Simulation summary

RuIrCo (space group P3m1) was studied in PBEsol, where its energy of formation equals 0.03 eV/atom. normal spinel MgAl₂O₄ (-1.5% biaxial strain in the (110) plane) was studied in MACE-MPA-0 (machine-learned potential), where its volume equals 9.5 Å³/atom. Measurements on unstrained MgAl2O4 (Fd-3m) find a volume of 9.87 Å³/atom (diffraction).